Simulation summary

[r2SCAN meta-GGA] orthorhombic NbGe [Immm], +1.5% uniaxial strain along [100]: density of states within about 0.2 eV of the Fermi level = 0.266 states/eV per atom, mean Fermi velocity = 3.492 10⁵ m/s, energy relative to the unstrained cell = 1.760 meV/atom, uniaxial stress, positive in tension = 2.293 GPa
[DFT (PBEsol)] CaZnGe2O6 [R-3]: energy of formation = -2.0 eV per atom
[r2SCAN meta-GGA] trigonal NaLiCuF6 [P-31c]: volume = 12 Å³ per atom
[DFT (PBEsol)] GaAlPAs [P3m1], +1.5% biaxial strain in the (0001) plane: volume = 22 Å³ per atom
[SevenNet-0 (machine-learned potential)] monoclinic Sn2GeS3 [C2/c]: volume = 25 Å³ per atom
[DD-r²SCANH] orthorhombic Sn3ZnO4 [Amm2]: computed smallest direct gap = 3.148 eV
[DFT (PBEsol)] rhombohedral ZnSe [R3m], +0.5% biaxial strain in the (0001) plane: volume = 23 Å³ per atom [measured: unstrained ZnSe (F-43m): volume 22.76 Å³/atom (diffraction)]
[PET-OMAD-S (machine-learned potential)] rorisite (CaFCl) [P4/nmm], +2.4% biaxial strain in the (001) plane, other dimensions held: lowest optical phonon at the zone centre (negative if imaginary) = 113.3 cm⁻¹